Computed values

Calculations on ZrPtSi [No. 216] with PBE yield a volume of 19.2 Å³ per atom. Experimentally, ZrPtSi (Pnma) has a volume of 16.17 Å³/atom (295 K, diffraction).
Calculations on In6As5N [P31m] (+1.2% biaxial strain in the (0001) plane) with GFN1-xTB (tight binding) yield a total energy per atom referenced to zero strain of 2.028 meV/atom and a mean biaxial stress (tension positive) of 1.063 GPa.
Calculations on MoFeB [Fmmm] with PET-OMat-S (machine-learned potential) yield a formation enthalpy of -0.18 eV/atom.
Calculations on PdRuOs$_4$ [No. 67] (on the lattice of PdRuFe4) with PBE yield a density of states within about 0.4 eV of the Fermi energy of 1.313 states/eV per atom.
With LDA, we obtain for SbBiO4 [Cmcm] a directionally averaged hole effective mass (harmonic mean) of 1.132 m0.
Calculations on WMoN$_2$ [No. 156] (-1% biaxial strain in the (10-10) plane) with r2SCAN yield a density of states within about 0.2 eV of the Fermi energy of 0.644 states/eV per atom and an average electron speed at the Fermi level of 3.571 10⁵ m/s.
Calculations on MoNbS$_4$ [No. 187] with rev-vdW-DF2 (remark: without LO-TO splitting) yield a highest Γ-point phonon frequency of 436 1/cm.
With AM05, we obtain for MgPb [Pmma] (+2% uniaxial strain along [010]) a density of states within about 0.2 eV of the Fermi energy of 0.419 states/eV per atom and an average electron speed at the Fermi level of 11.64 10⁵ m/s.
With r2SCAN, we obtain for a sheet of Sn2GeCdO4 (on the lattice of Sn2GeZnO4) (remark: without LO-TO splitting) a highest Γ-point phonon frequency of 564 1/cm.
With r2SCAN, we obtain for ZrNbNi$_2$ [No. 6] a volume of 15.5 Å³ per atom.
Calculations on MgZnO$_2$ [No. 160] (+1% biaxial strain in the (10-10) plane) with PBE yield a lowest ω$_{opt}$(Γ) (< 0 if imaginary) of 116.8 1/cm, a relative permittivity ε$_r$ (electronic contribution, averaged over directions) of 3.850 and a direction-averaged n(0) of 1.962.
With PET-OMAD-S (machine-learned potential), we obtain for Mg$_4$S$_2$SeTe [No. 65] (remark: without LO-TO splitting) a highest Γ-point phonon frequency of 355 1/cm.